Compound, Symmetry, Case, expt., Theory, Remark, Volume [Å³ per atom]
CdMnGe, P4/nmm, -, -, PBEsol, -, 16.2
C5H7N11O6, P-1, at 1 GPa, "C5H7N11O6 (P-1) at ambient pressure: volume 9.97 Å³/atom (150 K, diffraction)", SCAN+rVV10, -, 8.9
AsOF, P41212, -, -, r2SCAN, -, 14.8
fluorite-type PtAl₂, Fm3̄m, -, volume 17.20 Å³/atom (diffraction), BEEF-vdW, -, 17.6
Ti₃B₂O, C2/m, -, -, MACE-MPA-0 (machine-learned potential), -, 10.8
Ca₂In, Cmcm, -, Ca2In (Pnma): volume 32.53 Å³/atom (diffraction), HSE06, doubtful: the cell's symmetry or starting geometry may have kept it from a lower structure, 33.7
Ta₂MoWN₂, P2₁/m, -, -, SevenNet-0 (machine-learned potential), -, 12.6
Cs2CdPb, Cmcm, -, -, PET-MAD-S 1.6 (machine-learned potential), -, 49.0
Li₇Nb₁₂S₂₄, P1̄, -, -, MACE-MPA-0 (machine-learned potential), -, 17.9
Nb₈Pt, Fmmm, -, -, HISS, -, 17.3
LaSc₃As₄Se₄, Pm, +2.25% biaxial strain in the (010) plane, -, PBEsol, -, 21.1
Hf2Zr2C2SeS, P-6m2, P-6m2 order with 32% unlike pairs, -, PBEsol, -, 15.2
Ta₃NbO₁₀, P1, -3% uniaxial strain along [100], -, PET-OMat-S+D3(BJ) (machine-learned potential), -, 12.0
In₃As₂Sb, Immm, -, -, HSE06, -, 24.6
CdHgSeTe, Pmm2, +2% biaxial strain in the (010) plane, -, PET-MAD-S 1.6+D3(BJ) (machine-learned potential), -, 32.4
CrCo₂Ge, Fm3̄m, -1.5% biaxial strain in the (110) plane, -, PET-OMat-S (machine-learned potential), -, 11.6
Fe₄CoMn₄, I4/mmm, -, -, PBEsol, -, 10.2
Ni₂Cu₄SnBi₇, Pm, -, -, PBEsol, -, 21.8
Nb2CoCu, I4/mmm, -, -, r2SCAN, -, 14.4
CuHfF₆, R3̄, -, -, r2SCAN, doubtful, 15.8
HfNb3O8, R-3m, -1% biaxial strain in the (0001) plane, -, PET-OMAD-S (machine-learned potential), -, 10.1
delafossite AgGaO₂, R3̄m, +0.75% biaxial strain in the (0001) plane, "unstrained AgGaO2 (Pna21): volume 13.59 Å³/atom (293 K, diffraction)", TPSSh, -, 12.2
SrIrO₃, Imma, -, -, PBEsol, -, 12.1
Mn2B, I4/mcm, +3% uniaxial strain along [100], unstrained Mn2B (I4/mcm): volume 9.29 Å³/atom (diffraction), BEEF-vdW, -, 8.9